First-principles data

Compound & Space group & System & Theory & Remark & Result & measured \\
\hline
MoTa$_{3}$Si$_{2}$ & Fmm2 & - & r²SCAN+SOC & - & volume per atom 16 Å^3/atom & - \\
InAgNiMg & F$\bar{4}$3m & - & MACE-MPA-0 (machine-learned potential) & - & frequency of the lowest Γ-point optical mode (negative values denote imaginary frequencies) 92.27 cm-1 & - \\
wurtzite ZnTe & - & -0.75% biaxial strain in the (10-10) plane & PET-MAD-S 1.6 (machine-learned potential) & - & volume per atom 28 Å^3/atom & unstrained ZnTe (P63mc): volume = 27.59 Å³/atom (diffraction) \\
Bi$_{3}$In$_{3}$Cd$_{3}$SeS$_{2}$ & Cm & - & DFT (LDA) & - & volume per atom 31 Å^3/atom & - \\
MgLa2TlN & P4/mmm & - & SevenNet-l3i5 (machine-learned potential) & - & G$_{H}$ 28.84 GPa; Young's modulus (Voigt–Reuss–Hill average) 76.05 GPa; second-order elastic constant C$_{11}$ 127.9 GPa; second-order elastic constant C$_{12}$ 44.37 GPa; second-order elastic constant C$_{13}$ 48.52 GPa; second-order elastic constant C$_{33}$ 94.36 GPa & - \\
AlNi$_{6}$Nb & P$\bar{6}$m2 & - & DFT (LDA) & - & density of states N(E) averaged over approximately E$_{F}$ ± 0.2 eV 0.392 states/eV per atom & - \\
CsBrF$_{6}$ & R$\bar{3}$m & on the lattice of CsClF6 & DD-RSH-CAM & - & calculated minimum direct energy gap 7.768 eV & - \\
GaZn$_{2}$MgSr & Imm2 & - & DFT-PBEsol & - & ΔE$_{f}$ -0.3 eV atom⁻¹ & - \\
Sr$_{2}$NH & P$\bar{3}$m1 & - & DD-r²SCANH & - & calculated bandgap 3.0 eV & - \\
Bi$_{3}$Ca$_{6}$IBr$_{2}$ & C2/m & - & DFT-r2SCAN & without LO-TO splitting & highest Γ-point phonon frequency 202 cm-1 & - \\
GaMnInF$_{6}$ & P312 & -3% biaxial strain in the (0001) plane & DFT-PBEsol & - & maximum spin magnetic moment on a single atom 4.324 μB; strain energy per atom 8.348 meV per atom; mean in-plane stress (negative in compression) -2.700 GPa & - \\
B3P2N & P3m1 & - & MGGAC & - & hole effective mass m$_{h}$* harmonically averaged over directions 0.394 m_e & - \\
Ga3AlP2As2 & P3m1 & - & DFT-PBEsol & - & ΔE$_{f}$ -0.4 eV atom⁻¹ & - \\
InRuMg & Pmmm & - & r²SCAN+SOC & - & density of states N(E) averaged over approximately E$_{F}$ ± 0.2 eV 0.654 states/eV per atom & - \\
Zn$_{3}$Hg$_{3}$S$_{5}$Se & P3m1 & - & Stillinger-Weber (force field) & - & volume per atom 23 Å^3/atom & - \\
Dy$_{2}$CN$_{2}$O$_{2}$ & P$\bar{3}$m1 & - & DFT-PBEsol & - & ρ 6.886 g/cm3; ⟨d$_{NN}$⟩ 1.795 Å; lattice constant a 3.693 Å; c-axis length 8.105 Å; average Dy-site bond length (7 nearest neighbors) 2.363 Å & a = 3.727 Å (powder X-ray diffraction) \\
CaCuSb & P4/nmm & - & DFT-r2SCAN & - & lattice constant a 4.457 Å; c-axis length 6.915 Å; ρ 5.450 g/cm3; ⟨d$_{NN}$⟩ 2.834 Å; average distance between Sb and its 4 nearest neighbours 2.718 Å & - \\
SnMg$_{2}$GeO$_{6}$ & R3 & - & HSE06+BSE & - & 589 nm refractive index with excitonic contributions included 1.959 & - \\
ZrMnCoGe & F-43m & +3% biaxial strain in the (001) plane & DFT-HSE06 & - & ρ 8.249 g/cm3; ⟨d$_{NN}$⟩ 2.630 Å; shortest Zr–X distance (X in the first shell) 2.630 Å; maximum distance from Zr to its first-shell neighbors 2.630 Å; perpendicular strain ε$_{⊥}$ along the (001) normal -1.733 % & - \\
TiPt2Ni & I4/mmm & - & SevenNet-l3i5 (machine-learned potential) & - & ΔE$_{f}$ -0.8 eV atom⁻¹ & - \\
DyCsS$_{2}$ & P6$_{3}$/mmc & - & DFT-r2SCAN & - & density of states N(E) averaged over approximately E$_{F}$ ± 0.2 eV 1.112 states/eV per atom; spin polarization ratio near the Fermi energy -100 %; maximum spin magnetic moment on a single atom 4.882 μB & - \\
Al$_{2}$Y & P6/mmm & -2% biaxial strain in the (0001) plane & DFT-HSE06 & - & calculated bandgap 0.0 eV & unstrained Al2Y (Fd-3m): band gap = 0 eV (a metal, no gap) \\
AgCs$_{2}$Cl$_{7}$ & I4/mmm & +2.4% uniaxial strain along [001] & BEEF-vdW & - & volume per atom 35 Å^3/atom & - \\
RhNaCs$_{2}$I$_{4}$Br$_{2}$ & C2/m & - & r²SCAN+D3(BJ) & - & volume per atom 38 Å^3/atom & - \\
GaMn$_{2}$Ta & P4/mmm & - & DFT-HSE06 & - & density of states N(E) averaged over approximately E$_{F}$ ± 0.4 eV 0.501 states/eV per atom; spin polarization ratio near the Fermi energy -4.82 %; maximum spin magnetic moment on a single atom 3.902 μB & - \\
C3H12GaN & R3m & - & PET-MAD-S 1.6+D3(BJ) (machine-learned potential) & - & volume per atom 10 Å^3/atom & volume = 9.78 Å³/atom (150 K, diffraction) \\
CuZnPt$_{2}$Ba$_{4}$Sb$_{4}$ & Imm2 & - & DFT-PBEsol & - & density of states N(E) averaged over approximately E$_{F}$ ± 0.4 eV 0.272 states/eV per atom & - \\
TaHfGe$_{4}$ & C2/m & - & DFT-HSE06 & without LO-TO splitting & highest Γ-point phonon frequency 199 cm-1 & - \\
AlAgSc$_{2}$ & P4/mmm & - & PET-OMat-S (machine-learned potential) & - & ΔE$_{f}$ -0.4 eV atom⁻¹ & - \\
HfSSe & P3m1 & -2.4% biaxial strain in the (0001) plane, other dimensions held & PBE0-1/3 & - & calculated minimum direct energy gap 2.867 eV & - \\
AuLaSe$_{2}$ & C2/m & -3% biaxial strain in the (001) plane & optB86b-vdW & - & volume per atom 28 Å^3/atom & - \\
Pd$_{2}$NbTi$_{3}$ & P4/mmm & - & optB86b-vdW & - & density of states N(E) averaged over approximately E$_{F}$ ± 0.2 eV 1.249 states/eV per atom & - \\